First-principles data

Within LDA, LuCoIrGe2 in I-4m2 (remark: doubtful: it includes the strain energy of another functional's geometry) is found to have a formation energy of -0.7 eV/atom.
Ba4Tl3InAs4 in Cm was studied in HSE06 (remark: doubtful: it includes the strain energy of another functional's geometry), where its formation energy equals -0.8 eV/atom.
tetragonal intermetallic MoRu₃Al₂ in P4/mmm was studied in HSE06, where its formation energy equals -0.6 eV/atom.
Heusler GaRu₂V was studied in HSE06 (remark: doubtful: it includes the strain energy of another functional's geometry), where its formation energy equals -0.7 eV/atom.
Within PBEsol, hexagonal Hf₃CN₂ in P6̄2m is found to have a formation energy of -1.1 eV/atom.
Within PBEsol, K2CaMgAs2 in P-4m2 is found to have a formation energy of -0.8 eV/atom.
rhombohedral scandium niobium phosphide ScNbP₂ in R3̄m was studied in MACE-MPA-0 (machine-learned potential), where its formation energy equals -1.1 eV/atom.
Hg4CdSe2Te3 in Imm2 was studied in PBEsol, where its formation energy equals -0.2 eV/atom.
Within r2SCAN+rVV10, trigonal PtTiSSe₃ in P3m1 is found to have a formation energy of -0.9 eV/atom.
Within LDA, monoclinic ordered Cs₀.₅K₀.₅AsO₂ in C2 is found to have a formation energy of -1.6 eV/atom.
tetragonal intermetallic CaSc₂Ru in P4/mmm was studied in LAK, where its formation energy equals -0.3 eV/atom.
Within LDA, tetragonal intermetallic V₂Ir₃ in I4/mmm is found to have a formation energy of -0.2 eV/atom.
tetragonal cesium sodium tantalum telluride Cs₂NaTaTe₄ in I4̄2m was studied in r²SCAN, where its formation energy equals -1.0 eV/atom.
rhombohedral lanthanum manganese iron oxide La₂MnFeO₆ in R3̄ was studied in r2SCAN+rVV10, where its formation energy equals -2.9 eV/atom.
cubic Ca₃SbBr₃ in Pm3̄m was studied in r²SCAN, where its formation energy equals -2.0 eV/atom.
Ta3WN4 in P-6m2 was studied in PBEsol, where its formation energy equals -1.1 eV/atom.
Mg2Zn3CdSe6 in P1 was studied in PBEsol, where its formation energy equals -0.8 eV/atom.
tetragonal tin lead oxide SnPb₃O₄ in I4mm was studied in r²SCAN, where its formation energy equals -1.3 eV/atom.
orthorhombic barium disilicide in Pnma was studied in rev-vdW-DF2 (remark: doubtful: it includes the strain energy of another functional's geometry), where its formation energy equals -0.3 eV/atom. Experimentally, it has a formation enthalpy of -140 kJ/mol (powder, Knudsen effusion vapour pressures).
Within LDA, monoclinic Ga₃AlIn₂As₄P₂ in Cm (remark: doubtful: it includes the strain energy of another functional's geometry) is found to have a formation energy of -0.3 eV/atom.
tetragonal intermetallic SrMgAu₂Sn in I4̄m2 was studied in OFR2, where its formation energy equals -0.6 eV/atom.
cubic intermetallic TiRhCuAl in F4̄3m was studied in PBEsol, where its formation energy equals -0.6 eV/atom.
Within r2SCAN+D3(BJ), tetragonal tantalum titanium hafnium silicide TaTiHf₄Si₄ in P4/m is found to have a formation energy of -0.9 eV/atom.
Within r²SCAN, Li3PTeSe3 in Cm is found to have a formation energy of -0.8 eV/atom.